Computed values

Hg2Ge2P3Sb in C2, on the lattice of Hg2Ge2P3As by DFT-LDA -> calculated energy gap 0.00 eV
NbIr$_{2}$Cu in I4/mmm by DFT-LDA -> average DOS within approximately ±0.2 eV of the Fermi level 0.590 states/eV per atom, average electron speed at the Fermi level 5.046 10⁵ m/s
In$_{2}$Ga$_{2}$SbAs$_{3}$ in C2 by r2SCAN meta-GGA (remark: doubtful: the gap is so narrow that the bands may be inverted) -> m$_{h}$* (harmonic average over directions) 0.046 m_0
PH$_{4}$Br (phosphonium bromide) in P4/nmm, +4.5% shear deformation between [100] and [001] by r2SCAN+D3(BJ) -> lowest zone-center optical phonon frequency (negative if imaginary) 61.68 cm⁻¹
WVS3Se in P3m1 by HSEsol -> max. atomic spin moment m$_{s}$ 1.099 Bohr magnetons
CsRbLa$_{2}$O$_{4}$ in P$\bar{6}$m2 by HSE06 hybrid DFT -> calculated energy gap 4.38 eV
Cu$_{2}$Al in Fm$\bar{3}$m by BLYP -> average DOS within approximately ±0.2 eV of the Fermi level 0.425 states/eV per atom, average electron speed at the Fermi level 10.40 10⁵ m/s
Cs2TlTaSe4 in I-42m by DFT (PBEsol) -> lowest zone-center optical phonon frequency (negative if imaginary) 29.06 cm⁻¹, direction-averaged optical dielectric constant 5.080, orientationally averaged refractive index in the long-wavelength limit 2.254, n$_{e}$ − n$_{o}$ 0.418
Si$_{2}$GeC in Cm by DFT-LDA -> average volume per atom 15.3 Å3/atom
Ni$_{7}$Au in Fm$\bar{3}$m by OFR2 -> formation energy from the elements 0.09 eV/atom
Cd$_{2}$Zn$_{3}$Se$_{3}$Te$_{2}$ in R3m by MACE-MPA-0+D3(BJ) (machine-learned potential) (remark: without LO-TO splitting) -> top zone-centre optical mode 225 cm⁻¹
ZrFeRhGa in F$\bar{4}$3m by HSEsol -> calculated energy gap 0.80 eV
NbVCu$_{2}$Ge$_{4}$ in P4mm by DFT (PBEsol) -> calculated energy gap 0.00 eV
Cu$_{3}$Zn in I4/mmm by DFT (PBEsol) -> average DOS within approximately ±0.2 eV of the Fermi level 0.288 states/eV per atom, average electron speed at the Fermi level 11.31 10⁵ m/s, direction-averaged ω$_{p}$ 9.319 eV, ω$_{p}$ (basal plane) 9.204 eV, free-carrier plasma energy in the c direction 9.544 eV, (ρλ)_avg over directions 6.563 10⁻¹⁶ Ω m²
α-Ga2O3 in R-3c, -3.6% biaxial strain in the (10-10) plane, other dimensions held by GFN1-xTB (tight binding) -> E$_{strain}$ 29.00 meV/atom, direction-averaged in-plane stress σ$_{ip}$ (positive for tension) -13.64 GPa
GeO$_{2}$ (germania) in Ima2, -2% strain applied along the [100] axis by r2SCAN+SOC -> E$_{strain}$ 1.044 meV/atom, axial stress under uniaxial loading (tensile positive) -0.806 GPa
ordered Ge$_{0.25}$Si$_{0.75}$ in P$\bar{4}$m2, under 3 GPa by PET-MAD-S 1.6 (machine-learned potential) -> average volume per atom 20.1 Å3/atom
Ag$_{2}$TeBr$_{4}$I$_{2}$ in I4/m by r2SCAN meta-GGA -> formation energy from the elements -0.39 eV/atom
CaBiSbF$_{8}$ in Cm by rVV10 -> m$_{e}$* 1.92 m_0
CdO in Fm-3m, -1.6% uniaxial strain along [001] by DFT-LDA -> lowest zone-center optical phonon frequency (negative if imaginary) 273.5 cm⁻¹
CoCrN2 in P63mc by r2SCAN meta-GGA (remark: doubtful: the cells may be in different spin or electronic states, so their differences needn't come from the stated change) -> lowest zone-center optical phonon frequency (negative if imaginary) 86.85 cm⁻¹
A15 Nb$_{3}$Os in Pm$\bar{3}$n by PET-OMAD-S (machine-learned potential) -> B$_{0}$ 209 GPa
RbTlS5 in Cm by DFT-LDA -> S-wave velocity of the polycrystalline material 1.594 km s⁻¹, Debye temperature from elastic constants 181.0 K
tetragonal rutile vanadium dioxide, under 4.5 GPa by BLYP+SOC -> average DOS within approximately ±0.2 eV of the Fermi level 0.503 states/eV per atom, max. atomic spin moment m$_{s}$ 1.015 Bohr magnetons, maximum absolute local orbital moment 0.023 Bohr magnetons
Ti4GaO2S in P-6m2 by r2SCAN meta-GGA (remark: doubtful) -> intrinsic resistivity at 300 K 158.8 μΩ cm
alpha-zinc diphosphide in P4$_{3}$2$_{1}$2, +3% (001) biaxial strain, out-of-plane dimension fixed by HSE06 hybrid DFT -> calculated lowest direct band-gap energy E$_{dir}$ 2.197 eV [measured: unstrained ZnP2 (P41212): smallest direct gap 2.46 eV (optical spectra)]
NaLiPbGeS$_{4}$ in I$\bar{4}$ by PBE0 -> highest Γ-point phonon frequency of the simulation cell 397.5 cm⁻¹
CsMgZn$_{3}$Bi$_{3}$ in Pmm2 by DFT (PBEsol) -> lowest zone-center optical phonon frequency (negative if imaginary) -29.14 cm⁻¹
MgZrGa$_{2}$ in P4/mmm by PET-OMAD-S (machine-learned potential) -> average volume per atom 17.5 Å3/atom
Sr3Sc2O7 in I4/mmm, on the lattice of Ba3Sc2O7 by DFT (PBEsol) -> lowest zone-center optical phonon frequency (negative if imaginary) -32.53 cm⁻¹
L10 NiFe in P4/mmm, -1.5% strain applied along the [100] axis by TPSS -> net spin moment 1.62 Bohr magnetons per atom [measured: unstrained NiFe (alloy, Fm-3m): saturation moment per atom 1.64 μB (magnetic induction)]
LiAgAl$_{2}$Te$_{3}$Se in Cm by PET-OMat-S (machine-learned potential) -> B$_{0}$ 37 GPa